DFT results

At the PBEsol level, B3Al2P2Sb3 [R3m] shows a me* of 0.36 m0.

At the PET-MAD-S 1.6 (machine-learned potential) level, trigonal NaLiTa₂S₄ [P-3m1, #164] (remark: without LO-TO splitting) shows a highest optical phonon frequency at Γ of 373 cm-1.

At the PBEsol level, tetragonal BaSrF₄ [P4/mmm, #123] shows a me* of 0.54 m0.

According to r2SCAN, YAgSi [P63mc] (remark: doubtful) has an intrinsic resistivity at 300 K of 49.5 micro-ohm cm.

According to r2SCAN+D3(BJ)-ATM, LaHfNbO6 [P-31c] (-1% biaxial strain in the (0001) plane) (remark: without LO-TO splitting) has a highest optical phonon frequency at Γ of 730 cm-1.

At the PBEsol level, cubic TiNb [Pm-3m, #221] shows a C44 of 2.11 GPa and a Poisson's ratio (Voigt–Reuss–Hill average) of 0.480.

At the r2SCAN-L level, hexagonal Mo₃Ru₅ [P-6m2, #187] shows an electronic density of states near the Fermi level (within about 0.2 eV) of 0.934 states/eV per atom.

At the Stillinger-Weber (force field) level, rhombohedral Zn₂SeTe [R3m, #160] (+1% equibiaxial strain in (0001)) shows a volume of 25.9 A^3/atom.

At the PBEsol level, trigonal Mg₂Cd₂SSe₃ [P3m1, #156] shows a hole effective mass mh* harmonically averaged over directions of 0.386 m0, a G_VRH of 15.23 GPa, a Hill-averaged Young's modulus of 41.61 GPa, a C11 of 73.63 GPa and a C12 of 44.19 GPa.

According to optB88-vdW, BiSBr [P21/m] has a computed direct gap Eg,dir of 1.683 eV. In experiments on BiSBr (Pnma), the smallest direct gap is 2.25 eV (nanostructure, optical absorption).

At the PET-OMat-S (machine-learned potential) level, cubic NaCaP [F-43m, #216] shows a lowest q = 0 optical phonon frequency ν_opt (minus sign if imaginary) of 194.1 cm-1, a mean phonon thermal conductivity κph at a temperature of 300 K of 6.508 W m-1 K-1 and an average lattice thermal conductivity of the isotopically pure crystal at 300 K of 6.559 W m-1 K-1.

According to r2SCAN-L, tetragonal LaTiPt₂Al [I-4m2, #119] has an electronic density of states near the Fermi level (within about 0.2 eV) of 1.046 states/eV per atom.

According to HSE06, SrNb2Cu2 [I4/mmm] (remark: without LO-TO splitting) has a highest optical phonon frequency at Γ of 188 cm-1.

According to PBEsol on HSE06 bands+SOC, tetragonal AgBS₂ [I-42d, #122] (remark: doubtful) has a hole mobility in the ab plane at 300 K of 35.80 cm2/V·s, a hole mobility along the c axis at 300 K of 21.33 cm2/V·s, a μp (∥ strained plane, avg., 300 K) of 35.80 cm2/V·s and a μh (300 K, perpendicular to the strained plane) of 21.33 cm2/V·s.

At the r2SCAN level, monoclinic Ba₂CN₂BrI [Cm, #8] shows a smallest first-neighbour distance of bromine of 3.269 Å and a maximum first-shell bond length around bromine of 3.280 Å.

At the HSE06 level, CsRb2TcO4 [I-4] (remark: doubtful: two programs disagree under PBEsol) shows a formation enthalpy of -1.51 eV/atom.